Simulation summary

MnB2 (space group P63/mmc), on the lattice of WB2 by AM05 → electronic DOS in a window of about ±0.4 eV centered on the Fermi energy 0.601 states/eV per atom, spin polarisation of the electronic states near the Fermi level 36.86 %, maximum spin magnetic moment on a single atom 2.141 μ_B [observed: unstrained MnB2 (P6/mmm): ordered moment = 2.6 μB (powder, for Mn, neutron diffraction)]
Cr2IrAu5 (space group I4/mmm) by r²SCAN → electronic DOS in a window of about ±0.4 eV centered on the Fermi energy 0.562 states/eV per atom, spin polarisation of the electronic states near the Fermi level 67.26 %, largest normal-mode wavenumber at the simulation cell's Brillouin-zone center 203.4 1/cm, maximum spin magnetic moment on a single atom 3.829 μ_B, CrIr3–CrAu3 mixing energy (Pm-3m endmembers as reference) 117.0 meV per atom
orthorhombic Co4Al2InGe (space group Pmmm, #47) by DFT-LDA → electronic DOS in a window of about ±0.4 eV centered on the Fermi energy 0.686 states/eV per atom, spin polarisation of the electronic states near the Fermi level 4.11 %, maximum spin magnetic moment on a single atom 0.336 μ_B
Hf8CoRhZn2 (space group I4/mmm) by GAM → electronic DOS in a window of about ±0.4 eV centered on the Fermi energy 0.704 states/eV per atom, spin polarisation of the electronic states near the Fermi level -5.88 %, maximum spin magnetic moment on a single atom 1.203 μ_B, Hf4RhZn–Hf4CoZn mixing energy (P4/mmm endmembers as reference) 0.986 meV per atom
theta-MnN (space group I4/mmm, #139) by GGA-PBEsol → electronic DOS in a window of about ±0.4 eV centered on the Fermi energy 0.539 states/eV per atom, maximum spin magnetic moment on a single atom 2.767 μ_B [observed: MnN (θ, tetragonally distorted rocksalt, I4/mmm): ordered moment = 3.3 μB (for Mn, 298 K, neutron powder diffraction)]
orthorhombic LaGaAl (space group Amm2, #38) by GGA-PBEsol → electronic DOS in a window of about ±0.4 eV centered on the Fermi energy 0.714 states/eV per atom, polycrystalline shear modulus in the Voigt-Reuss-Hill approximation 52.75 GPa, Hill-averaged Young's modulus 126.4 GPa, largest normal-mode wavenumber at the simulation cell's Brillouin-zone center 329.8 1/cm, direction-averaged Drude plasma frequency 3.687 eV, ⟨ρλ⟩ (orientational average) 18.02 10⁻¹⁶ Ω m²
orthorhombic TaNb3V4Al4 (space group Pmm2, #25) by DFT-LDA → electronic DOS in a window of about ±0.4 eV centered on the Fermi energy 0.898 states/eV per atom
monoclinic Y4Zr2CN5 (space group C2/m, #12) by BEEF-vdW → electronic DOS in a window of about ±0.4 eV centered on the Fermi energy 0.165 states/eV per atom, Y2ZrN3–Y2ZrC3 mixing energy (P-3m1 endmembers as reference) 2.376 meV per atom